| Formula | Symmetry | Functional | Energy of formation [eV/atom] | observed |
|---|---|---|---|---|
| PbTi7Sn8F48 | Fm-3m | DFT-r2SCAN | -3.0 | - |
| tetragonal VTiN | I-4m2, no. 119 | DFT-r2SCAN | -1.2 | - |
| Ba23Sr6BeO30 | P1 | PBE0 | -2.6 | - |
| monoclinic In8ZnMg3S16 | P2/m, no. 10 | DFT-r2SCAN | -1.0 | - |
| tetragonal Ru2Zr8N5 | P4/nmm, no. 129 | DFT-r2SCAN | -1.5 | - |
| rocksalt CrN | - | DFT-r2SCAN | -0.9 | formation enthalpy = -117.15 kJ/mol (single crystal, 298.15 K, equilibrium nitrogen pressures) |
| trigonal Th5La2Na2 | P-3m1, no. 164 | r²SCAN+rVV10 | 0.0 | - |
| CH3NH3TlGe2Cl6 | P1 | r²SCAN+rVV10 | -0.7 | - |
| orthorhombic ThBa2O4 | Pbam, no. 55 | DFT-r2SCAN | -3.4 | - |
| monoclinic SnCdAg2Se2S2 | P2/m, no. 10 | r²SCAN+rVV10 | -0.4 | - |
| tetragonal MgCl2 | P42/mnm, no. 136 | DFT-r2SCAN | -2.1 | MgCl2 (R-3m): formation enthalpy = -641.4 kJ/mol (298 K, experimental value from the JANAF tables) |
| Bi3O2S3 | I4/mmm | r²SCAN+D4 | -0.8 | - |
| triclinic AuSb16F47 | P1, no. 1 | optB86b-vdW | -2.3 | - |
| HgScHf2N2 | P-3m1 | DFT-r2SCAN | -1.4 | - |
| triclinic V16Zn6GdKO48 | P1, no. 1 | DFT-r2SCAN | -2.4 | - |
| trigonal Mo2NbNaS6 | P-3, no. 147 | r²SCAN+rVV10 | -1.2 | - |
| NaGe2N3 | Cmc21 | DFT-r2SCAN | -0.3 | - |
| trigonal Pb2TeO6 | P312, no. 149 | DFT-r2SCAN | -1.1 | - |
| cubic Mo3K2Te4 | Pm-3m, no. 221 | DFT-r2SCAN | -0.5 | - |
| orthorhombic In2BiHoO6 | Pmc21, no. 26 | DFT-r2SCAN | -2.2 | - |
| monoclinic V2Ba3S8 | C2/c, no. 15 | DFT-r2SCAN | -1.7 | - |
| orthorhombic ZnCdTh2As2N2 | Pccm, no. 49 | r²SCAN+rVV10 | -1.3 | - |
| triclinic Nb5HfSc6O24 | P-1, no. 2 | DFT-r2SCAN | -3.3 | - |
| cubic PtCo3N | Pm-3m, no. 221 | DFT-r2SCAN | 0.0 | - |